Computed values

AuAgLi2 (Fm-3m) was studied in PET-OMAD-S (machine-learned potential), where its isotropic shear modulus μ (Hill approximation) equals 16.20 GPa, its Hill-averaged Young's modulus equals 44.52 GPa, its single-crystal elastic constant C11 equals 62.72 GPa, its single-crystal elastic constant C12 equals 57.29 GPa, its single-crystal elastic constant C44 equals 41.86 GPa and its νH equals 0.374.
3R-LaCuO2 (pressure: 16 GPa) was studied in PBE+U, where its average volume per atom equals 16 Å^3/atom. Experiment gives LaCuO2 (R-3m) at ambient pressure a volume of 18.10 Å³/atom (diffraction).
rock-salt InN (Fm-3m) was studied in DFT-PBEsol (remark: doubtful), where its DOS within ~0.2 eV of EF equals 0.009 states/eV per atom.
CdHgS2 (P-4m2) was studied in DFT-PBEsol, where its softest optical mode frequency at q = 0 (negative if unstable) equals 34.00 cm^-1, its Tr(κL)/3 at 300 K equals 2.049 W/m-K, its basal-plane (⊥ c) lattice thermal conductivity at T = 300 K equals 2.318 W/m-K, its c-axis lattice thermal conductivity at 300 K equals 1.510 W/m-K and its average lattice thermal conductivity of the isotopically pure crystal at 300 K equals 2.071 W/m-K.